First-principles data

1. Ti2PdNiSi4 [No. 6], [010] axis strained uniaxially by -2.4%: DFT-PBEsol density of states within about 0.2 eV of the Fermi level 0.397 states/eV per atom, energy relative to the unstrained cell 4.191 meV/atom, uniaxial stress, positive in tension -3.963 GPa
2. CaPbSn2Te4 [No. 74], Imma chemical order, 46% hetero-pairs: mBEEF (remark: doubtful: it includes the strain energy of another functional's geometry) formation energy -0.65 eV/atom
3. MgSc2Se2Te2 [C2]: DFT-HSE06 formation energy -1.33 eV/atom
4. post-perovskite MgGeO3: DFT-r2SCAN electron effective mass 0.31 m_e
5. CaNiO2 [No. 123], at 4 gigapascals: r²SCAN-L (remark: doubtful) mean Fermi velocity 2.234 10⁵ m/s, spin polarisation near the Fermi level -49.40 %, largest spin moment on one atom 0.186 μB
6. La2Ni2O5 [No. 55]: DFT-PBEsol (remark: doubtful: two programs disagree under PBEsol) density of states within about 0.4 eV of the Fermi level 0.454 states/eV per atom
7. YHfPt6 [No. 123]: AM05 (remark: doubtful: it includes the strain energy of another functional's geometry) formation energy -1.05 eV/atom
8. TaNiGe [No. 129]: DFT-r2SCAN reflectance at 589 nm 48.73 %, refractive index at 589 nm 3.848, extinction coefficient at 589 nm 2.554, refractive index at 193 nm 2.254, extinction coefficient at 193 nm 2.272
9. AuRhO2 [R-3m]: TASK hole mass (harmonic mean over directions) 1.821 m_e, median energy of the optical transitions 3.907 eV
10. Co3CuInBi [No. 156]: DFT-r2SCAN (remark: doubtful) formation energy 0.40 eV/atom
11. FePt3 [No. 139]: DFT (LDA) (remark: not the ground state) volume 14.0 Å³/atom [measured: FePt3 (Pm-3m): volume = 14.42 Å³/atom (diffraction)]
12. Be2IrZnO6 [R-3]: DFT-PBEsol (remark: doubtful) formation energy -1.54 eV/atom
13. PtAl [No. 166], at the lattice parameters of PtCu: DFT-PBEsol density of states within about 0.2 eV of the Fermi level 0.356 states/eV per atom, mean Fermi velocity 7.484 10⁵ m/s, shear modulus (Hill average) 104.2 GPa, Young's modulus (Hill average) 279.2 GPa, elastic constant C11 513.6 GPa, elastic constant C12 253.3 GPa
14. HfTiNbSn [No. 99]: PET-OMAD-S (machine-learned potential) formation energy -0.29 eV/atom
15. BaSrInVO6 [No. 216]: AM05 calculated smallest direct gap 1.764 eV
16. CeGd2In3 [No. 123]: PET-OMat-S (machine-learned potential) bulk modulus 40 GPa